First-principles data

Crystal, Symmetry, System, Functional, Volume [Å³ per atom], observed
PdAs2S4, P21/c, -, r²SCAN+rVV10, 23, -
TmCrGe, Pnma, -, DFT (r2SCAN), 20, -
Al2SnAs2, Pmn21, -, r²SCAN+rVV10, 25, -
Cu2OCl2, Fddd, -, r²SCAN+U, 18, "volume = 17.32 Å³/atom (293 K, diffraction)"
Mg2TaO4, I41/amd, -, DFT (r2SCAN), 11, -
HgAs4, P21/c, -, r²SCAN+rVV10, 25, -
Cu2Se3, Pnnm, -, r²SCAN+rVV10, 20, -
Zr2WO7, P1, -, r²SCAN+rVV10, 12, -
VSb2, I4/mcm, spin-restricted, DFT (r2SCAN), 20, "VSb2 (I4/mcm): volume = 20.18 Å³/atom (293 K, diffraction)"
YMoAlC, C2/m, -, DFT (r2SCAN), 16, -
InGe14Sb, F-43m, -, DFT (r2SCAN), 24, -
CrSeBr, P-3m1, -, r²SCAN+rVV10, 23, -
SrMgHf2O6, P21/m, no spin, r²SCAN+U, 13, -
Tl2InTaS5, Pc, -, DFT (r2SCAN), 26, -
PtIn2GeS5, P4/mmm, -, r²SCAN+rVV10, 20, -
Li4W2Mn3H18, Imm2, -, DFT (r2SCAN), 6, -